How well do first-principles methods describe CBr2Se4 (Pna21)?

### Volume
| source | value | notes |
|---|---|---|
| PET-OMat-S+D3(BJ) (machine-learned potential) | 26.48 Å³/atom | calculated |
| r2SCAN+rVV10 | 26.6 Å³/atom | calculated |
| rVV10 | 26.98 Å³/atom | calculated |
| HSE06+D3 | 28.82 Å³/atom | calculated |
| r2SCAN+D3(BJ) | 26.95 Å³/atom | calculated |
| lab | 26.82 Å³/atom | diffraction |